Calculated properties

Experimentally, Cs3Bi2Br9 (P-3m1) has a highest zone-centre phonon of 190 cm⁻¹ (vacancy-ordered layered perovskite, 300 K, Raman spectroscopy). We ran r²SCAN+rVV10 on caesium bismuth bromide perovskite (remark: without LO-TO splitting) and found that its top optical phonon is 195 cm⁻¹.
We ran r²SCAN+rVV10 on Bi13O20 [R3] (remark: without LO-TO splitting) and found that its top optical phonon is 645 cm⁻¹.
We ran DFT (r2SCAN) on CsAsTeO6 [P312] (remark: without LO-TO splitting) and found that its top optical phonon is 720 cm⁻¹.
When ordered LiI0.5Br0.5 [Pna2_1, No. 33] is calculated with r²SCAN+rVV10 (remark: without LO-TO splitting), the top optical phonon is 358 cm⁻¹.
We ran DFT (r2SCAN) on perovskite caesium calcium chloride (remark: without LO-TO splitting) and found that its top optical phonon is 267 cm⁻¹.
When KNbSe2 [P-6m2, No. 187] is calculated with r²SCAN+rVV10 (remark: without LO-TO splitting), the top optical phonon is 307 cm⁻¹.
When Rb2Mo3O10 [C2/c] is calculated with DFT (r2SCAN) (remark: without LO-TO splitting), the top optical phonon is 985 cm⁻¹.
We ran r²SCAN+rVV10 on BaPdS2 [Cmcm, No. 63] (remark: without LO-TO splitting) and found that its top optical phonon is 341 cm⁻¹.
As measured, Nb2O5 (H, P2/m) has a highest zone-centre phonon of 995 cm⁻¹ (298 K). When N-niobia is calculated with DFT (r2SCAN) (remark: without LO-TO splitting), the top optical phonon is 1016 cm⁻¹.
When KSc2F7 [Cmmm, No. 65] is calculated with hybrid DFT (HSE06) (remark: without LO-TO splitting), the top optical phonon is 533 cm⁻¹.
When LiIn(CO3)2 [R-3, No. 148] is calculated with hybrid DFT (HSE06) (remark: without LO-TO splitting), the top optical phonon is 1465 cm⁻¹.
Experimentally, BN (hexagonal, P63/mmc) has a highest zone-centre phonon of 1370 cm⁻¹ (Lorentz oscillator parameters from literature infrared data). We ran r²SCAN+D4 on BN [Immm] (remark: without LO-TO splitting) and found that its top optical phonon is 1526 cm⁻¹.
We ran r²SCAN+rVV10 on HgGaBSe4 [Pc, No. 7] (remark: without LO-TO splitting) and found that its top optical phonon is 598 cm⁻¹.
When TlZn(CN)3 [R-3c, No. 167] is calculated with DFT (r2SCAN) (remark: without LO-TO splitting), the top optical phonon is 2221 cm⁻¹.
When YBr4O(ClO2) [P-1] is calculated with r²SCAN+rVV10 (remark: without LO-TO splitting), the top optical phonon is 893 cm⁻¹.
When SbS2 [C2/m, No. 12] is calculated with r²SCAN+rVV10 (remark: without LO-TO splitting), the top optical phonon is 475 cm⁻¹.
When Cs2SnGeCl6 [R3m] is calculated with r²SCAN+rVV10 (remark: without LO-TO splitting), the top optical phonon is 285 cm⁻¹.
When Li3H2F [Cmcm] is calculated with DFT (r2SCAN) (remark: without LO-TO splitting), the top optical phonon is 1138 cm⁻¹.
When KH2ClF6 [C2/m, No. 12] is calculated with hybrid DFT (HSE06) (remark: without LO-TO splitting), the top optical phonon is 3629 cm⁻¹.
We ran DFT (r2SCAN) on cadmium(II) thiocyanate (Cd(SCN)2) [P2_1/c, No. 14] (remark: without LO-TO splitting) and found that its top optical phonon is 2165 cm⁻¹.
When BaMgS2 [Cmc2_1, No. 36] is calculated with r²SCAN+rVV10 (remark: without LO-TO splitting), the top optical phonon is 411 cm⁻¹.
We ran DFT (r2SCAN) on InHfF7 [Cmcm, No. 63] (remark: without LO-TO splitting) and found that its top optical phonon is 631 cm⁻¹.
When BaCuScTe3 [Cmcm, No. 63] is calculated with r²SCAN+rVV10 (remark: without LO-TO splitting), the top optical phonon is 216 cm⁻¹.
We ran DFT (r2SCAN) on LaBi2O4Br [P4/mmm, No. 123] (remark: without LO-TO splitting) and found that its top optical phonon is 511 cm⁻¹.
When scandium oxide bromide (ScOBr) [P4/nmm, No. 129] is calculated with DFT (r2SCAN) (remark: without LO-TO splitting), the top optical phonon is 600 cm⁻¹.
When ScTeCl [C2/m] is calculated with r²SCAN+rVV10 (remark: without LO-TO splitting), the top optical phonon is 326 cm⁻¹.
When KScOsO6 [F-43m, No. 216] is calculated with DFT (r2SCAN) (remark: without LO-TO splitting), the top optical phonon is 913 cm⁻¹.
When Sr2NiZrO6 [R-3] is calculated with DFT (r2SCAN) (remark: without LO-TO splitting), the top optical phonon is 799 cm⁻¹.
We ran r²SCAN+rVV10 on NaAlSiO4 [P1, No. 1] (remark: without LO-TO splitting) and found that its top optical phonon is 1115 cm⁻¹.
When CuScSe2 [P3m1, No. 156] is calculated with DFT (r2SCAN) (remark: without LO-TO splitting), the top optical phonon is 268 cm⁻¹.
When NaAsTe2 [R-3m, No. 166] is calculated with r²SCAN+rVV10 (remark: without LO-TO splitting), the top optical phonon is 196 cm⁻¹.
When Rb2ZrAs2 [Ibam, No. 72] is calculated with r²SCAN+rVV10 (remark: without LO-TO splitting), the top optical phonon is 295 cm⁻¹.